crystal & case & functional & calculated E$_g$ [eV] & measured \\
\hline
β-InSe & -1% uniaxial strain along [0001] & evGW@r2SCAN & 1.4 & InSe (P63/mmc): band gap 1.34 eV (as the energy of the lowest free exciton, at 17 K, by optical absorption, on a single crystal) \\